We ran PBEsol on NaLaTl₂I₆ in R3, rhombohedral and found that its cell volume per atom is 43.5 Å³/atom. We ran SevenNet-l3i5 (machine-learned potential) on rhombohedral Cr₂Se₃ (-2% biaxial strain in the (0001) plane) and found that its cell volume per atom is 20.2 Å³/atom. Measurements on unstrained Cr2Se3 (R-3) find a volume of 19.49 Å³/atom (diffraction). We ran PBEsol on PtPdSn₄ in P4/mmm, tetragonal and found that its cell volume per atom is 22.3 Å³/atom. We ran SevenNet-l3i5 (machine-learned potential) on GaIn₃N₃As in P3m1, trigonal and found that its cell volume per atom is 17.4 Å³/atom.